{"compound": "Co5Ni4Cu2Ag", "space_group": "Cm", "method": "MACE-MPA-0 (machine-learned potential)", "Voigt–Reuss–Hill shear modulus [GPa]": 65.08, "E_VRH [GPa]": 172.9, "highest phonon frequency at q = 0 for the cell used in the calculation [cm⁻¹]": 269.3, "Poisson's ratio (Voigt–Reuss–Hill average)": 0.329, "longitudinal wave speed cL in a polycrystal [km s⁻¹]": 5.316, "transverse elastic wave velocity in the polycrystal [km s⁻¹]": 2.686}
{"compound": "ordered Hf0.5Zr0.25Ti0.25Se2", "space_group": "C2/m", "method": "rVV10", "atomic volume [Å³/atom]": 25.1}
{"compound": "TlHfS2F", "space_group": "P2_1/m", "method": "SevenNet-l3i5 (machine-learned potential)", "atomic volume [Å³/atom]": 24.4}
{"compound": "YScPd4Sn2(11-20) slab", "space_group": "R-3m", "system": "11.6 Å film", "method": "HSE06", "density of states N(E) averaged over approximately EF ± 0.2 eV [states/eV per atom]": 0.366}
{"compound": "CrAl2(001) slab", "space_group": "I4_1/amd", "system": "11.5 Å film", "method": "HSE06", "calculated bandgap energy [eV]": 0.00}
{"compound": "Cu5Al4(110) slab", "space_group": "I4/mmm", "system": "11.1 Å film", "method": "HISS", "remark": "doubtful: it includes the strain energy of another functional's geometry", "γ_surf [J/m2]": 1.52}
{"compound": "ScRu3Sn2", "space_group": "P-3m1", "system": "neutral Sc-on-Sn antisite (site 1 of 3), 36-atom cell", "method": "HSE06", "density of states N(E) averaged over approximately EF ± 0.4 eV [states/eV per atom]": 0.313}
{"compound": "Zr2Se", "space_group": "P63/mmc", "system": "Te substituting for Se, 1 in 8", "method": "r2SCAN", "density of states N(E) averaged over approximately EF ± 0.4 eV [states/eV per atom]": 0.558}
{"compound": "cubic spinel CuCr2O4", "system": "neutral interstitial O, 28-atom cell", "method": "PBEsol", "density of states N(E) averaged over approximately EF ± 0.4 eV [states/eV per atom]": 0.500, "spin polarization near EF [%]": 97.78, "total spin magnetic moment of the cell [Bohr magnetons]": 20, "highest spin magnetic moment among all atomic sites [Bohr magnetons]": 2.330}
{"compound": "Mn4Al3(101) slab", "space_group": "I4/mmm", "system": "8.4 Å film", "method": "PBEsol", "γ_surf [J/m2]": 2.59}
{"compound": "MgCu2Zn4", "space_group": "I4/mmm", "system": "Mn replacing Mg, 1 in 4", "method": "r2SCAN", "substitutional energy [eV]": 0.12}
{"compound": "LuIn5C3At6", "space_group": "P31m", "method": "rev-vdW-DF2", "atomic volume [Å³/atom]": 26.5}
{"compound": "Rb2PbO3(110) slab", "space_group": "Pnma", "system": "7.9 Å film", "method": "LDA", "ionization potential (IP) [eV]": 4.54}
{"compound": "Gd2Au2Sn(100) slab", "space_group": "P4/mbm", "system": "3.9 Å film", "method": "WC", "calculated bandgap energy [eV]": 0.00}
{"compound": "ErCoIn5", "space_group": "P4/mmm", "system": "Cu replacing Co, 1 in 4", "method": "r2SCAN", "remark": "doubtful: it includes the strain energy of another functional's geometry", "substitutional energy [eV]": 0.08}
{"compound": "Sc6Sb2P", "space_group": "P-62m", "method": "vdW-DF3-opt1", "density of states N(E) averaged over approximately EF ± 0.4 eV [states/eV per atom]": 1.229}
{"compound": "Cu2Ni3Ge2", "space_group": "R-3m", "method": "MACE-MPA-0 (machine-learned potential)", "incompressibility [GPa]": 139}
{"compound": "Ga4Al3N5P2", "space_group": "Cm", "system": "neutral Al vacancy defect (site 1 of 3), 28-atom cell, from the pure elements", "method": "r2SCAN", "defect formation energy [eV]": 3.97}
{"compound": "CoPt2Ni3(11-20) slab", "space_group": "P3m1", "system": "5.3 Å film", "method": "HSE06", "remark": "doubtful: it includes the strain energy of another functional's geometry", "γ_surf [J/m2]": 1.88}
{"compound": "Ca2RhIn8", "space_group": "P4/mmm", "system": "neutral In vacancy defect (site 2 of 3), 33-atom cell, from the pure elements", "method": "HSE06", "remark": "doubtful: it includes the strain energy of another functional's geometry", "defect formation energy [eV]": 0.97}
{"compound": "InSbSeTe2", "space_group": "R-3m", "system": "sheet, 1 layer", "method": "GW (G0W0 from r2SCAN)", "calculated minimum vertical band gap [eV]": 1.464}
{"compound": "Hf3Zr4N7", "space_group": "R3", "system": "O replacing N (site 2 of 3), 1 in 14", "method": "PBEsol", "density of states N(E) averaged over approximately EF ± 0.4 eV [states/eV per atom]": 0.326}
{"compound": "Ti2Co", "system": "(001) film, about 10 Å thick ({100} on the underlying cubic axes), with V for the outermost Ti", "method": "MS-PBEl", "density of states N(E) averaged over approximately EF ± 0.2 eV [states/eV per atom]": 0.957, "spin polarization near EF [%]": 53.50, "highest spin magnetic moment among all atomic sites [Bohr magnetons]": 1.599}
{"compound": "Li2BaSrSb2", "space_group": "P-3m1", "method": "r2SCAN+D3(BJ)-ATM", "me* [m_e]": 0.39}
{"compound": "MnAl3", "system": "(100) film, about 9 Å thick, with Zn for the outermost Al", "method": "PBEsol", "nearest-neighbor distance averaged over all atoms [Å]": 2.394, "vertical height h between the lowest and highest atoms [Å]": 7.889, "nearest-neighbor distance between a substituted site and the rest of the film [Å]": 2.466}
{"compound": "VIn2AlO6", "space_group": "R3", "system": "Mn replacing vanadium, 1 in 4", "method": "EV93", "total spin magnetic moment of the cell [Bohr magnetons]": 10.01, "highest spin magnetic moment among all atomic sites [Bohr magnetons]": 4.244}
{"compound": "ordered InP0.25As0.25Sb0.5", "space_group": "P-4m2", "system": "Sn replacing Sb, 1 in 8", "method": "PBEsol", "substitutional energy [eV]": 0.63}
{"compound": "cubic MgO2", "system": "Ru replacing Mg, 1 in 8", "method": "PBEsol", "calculated energy separation between the highest filled and lowest empty states [eV]": 0.338}
{"compound": "In3Al3P2As4", "space_group": "P3m1", "system": "Si replacing P (next to 4 Al), 1 in 6", "method": "r2SCAN", "unit-cell parameter a [Å]": 4.113, "c lattice constant [Å]": 20.35, "average distance from the dopant site to its 4 nearest neighbors [Å]": 2.465, "volume change per atom [%]": 0.582}
{"compound": "NiB", "space_group": "Cmcm", "experiment": "a = 2.925, b = 7.396, c = 2.966 Å (diffraction, on the paper's own axes), density = 7.13 g/cm³ (CrB type)", "method": "r2SCAN", "unit-cell parameter a [Å]": 2.919, "b lattice parameter [Å]": 7.309, "c lattice constant [Å]": 2.962, "density ρ [g/cm^3]": 7.306, "nearest-neighbor distance averaged over all atoms [Å]": 1.934, "mean nearest-neighbour (NN) distance of nickel for a coordination number of 7 [Å]": 2.143}
{"compound": "AuSb3Se3", "space_group": "P21/m", "system": "Bi substituting for Sb (next to 2 Au and 3 Se), 1 in 12", "method": "PBEsol", "density of states N(E) averaged over approximately EF ± 0.4 eV [states/eV per atom]": 0.362}
{"compound": "Au8AgIn2", "space_group": "Immm", "method": "PET-MAD-S 1.6 (machine-learned potential)", "formation enthalpy [eV/atom]": -0.10}